Calculated properties

MACE-MPA-0 (machine-learned potential) gives orthorhombic TaIr2Co (Amm2) an isotropic shear modulus μ (Hill approximation) of 143.8 GPa, a VRH-averaged elastic modulus E of 374.9 GPa, a ν_VRH of 0.304, a polycrystalline P-wave velocity of 5.290 km s⁻¹, a polycrystalline shear wave velocity of 2.807 km s⁻¹ and a Debye temperature ΘD from the average sound velocity of 385.6 K.
PBEsol predicts that trigonal V3WSi2C6 (P3m1) has a mean atomic volume of 11.2 Å³/atom.
HSE06 predicts that monoclinic KAlS2 (C2) (remark: doubtful) has a direction-averaged hole mass mh (harmonic mean) of 2.476 m_0.
r²SCAN+D3(BJ) predicts that trigonal Hf3ZrS5Te3 (P3m1) (biaxial ε∥ = +0.8%, (0001) plane) has an average DOS within approximately ±0.4 eV of the Fermi level of 0.211 states/eV per atom, a ΔE vs. the undeformed cell of 1.118 meV/atom and a ⟨σ∥⟩ (tension positive) of 0.947 GPa.
PBEsol gives trigonal BaLaO6I (P312) (remark: doubtful) a formation enthalpy of -2.00 eV/atom.
PBEsol gives orthorhombic Nb2V2CN3 (Cmmm) a mean atomic volume of 9.7 Å³/atom.
r²SCAN predicts that rhombohedral Ta5V2 (R-3m) has an average DOS within approximately ±0.2 eV of the Fermi level of 1.402 states/eV per atom.
PBE0 gives monoclinic Hf3ZrPd4Ge4 (Pm) (biaxial ε∥ = -1%, (001) plane) a mean atomic volume of 16.6 Å³/atom.
r²SCAN gives rhombohedral NbW2B6 (R-3m) an a of 5.303 angstrom, a c of 9.919 angstrom, a ρ of 10.84 g cm⁻³ and a nearest-neighbor distance averaged over all atoms of 1.949 angstrom.
rVV10 predicts that triclinic C17H22B10 (P-1) (2 GPa) (remark: doubtful: the cell isn't fully relaxed) has a mean atomic volume of 8.1 Å³/atom. In the lab, C17H22B10 (P-1) at ambient pressure shows a volume of 9.63 Å³/atom (293 K, diffraction).
PBEsol gives EuAgTeF (P4/nmm) (-1.5% uniaxial strain along [110]) a calculated band gap of 0.00 eV.
PET-OMat-S (machine-learned potential) predicts that monoclinic Li2SnGeS4 (Cm) (biaxial ε∥ = -1.5%, (100) plane) has a mean atomic volume of 21.6 Å³/atom.
PBEsol predicts that monoclinic Bi4P3Se (Pm) (remark: without LO-TO splitting) has a highest phonon wavenumber at q = 0 (without LO–TO splitting) of 252 cm⁻¹.
AM05 predicts that orthorhombic BaCa2Sn (Cmcm) has an average DOS within approximately ±0.2 eV of the Fermi level of 0.529 states/eV per atom, an isotropic shear modulus μ (Hill approximation) of 14.00 GPa, a VRH-averaged elastic modulus E of 35.30 GPa, a ν_VRH of 0.261, a polycrystalline P-wave velocity of 3.453 km s⁻¹ and a polycrystalline shear wave velocity of 1.965 km s⁻¹.
PBEsol gives rhombohedral Ag3Ru4 (R-3m) (biaxial ε∥ = +2%, (0001) plane) a calculated band gap of 0.00 eV.
MACE-MPA-0 (machine-learned potential) gives tetragonal BaCu2Se4 (I4_1/a) (remark: without LO-TO splitting) a highest phonon wavenumber at q = 0 (without LO–TO splitting) of 238 cm⁻¹.
EAM (force field) gives orthorhombic ordered W0.5Mo0.5 (Cmm2) (+3% (001) biaxial strain, out-of-plane dimension fixed) a ΔE vs. the undeformed cell of 54.92 meV/atom and a ⟨σ∥⟩ (tension positive) of 17.30 GPa.
PBEsol+SOC predicts that tetragonal FePd2Au (P4/mmm) (moments aligned in the same direction) has an average DOS within approximately ±0.4 eV of the Fermi level of 0.726 states/eV per atom, a maximum local spin moment of 2.984 Bohr magnetons and a magnitude of the largest atomic orbital magnetic moment of 0.053 Bohr magnetons.
PBEsol predicts that rhombohedral NaClF6 (R-3m) has a mean atomic volume of 14.2 Å³/atom.
OFR2 predicts that PtIn3 (I4/mmm) has a formation enthalpy of -0.06 eV/atom.
SevenNet-l3i5 (machine-learned potential) predicts that tetragonal CrRu2Ni9 (P4/mmm) has a mean atomic volume of 11.3 Å³/atom.
LAK predicts that tetragonal MgHfRh4Zn2 (P4/mmm) has a calculated band gap of 0.00 eV.
SCAN gives rhombohedral RuAgF6 (R-3) (+2.4% strain along [0001], no Poisson relaxation) (remark: doubtful: the run may have ended in a false, metastable or unconverged electronic or spin state) a maximum local spin moment of 0.372 Bohr magnetons.
r²SCAN predicts that NaGeBi (P63mc) has a ρ of 5.703 g cm⁻³, a nearest-neighbor distance averaged over all atoms of 2.908 angstrom, an a of 4.165 angstrom, a c of 11.81 angstrom and an average of the 13 shortest interatomic distances from the Na site of 3.705 angstrom.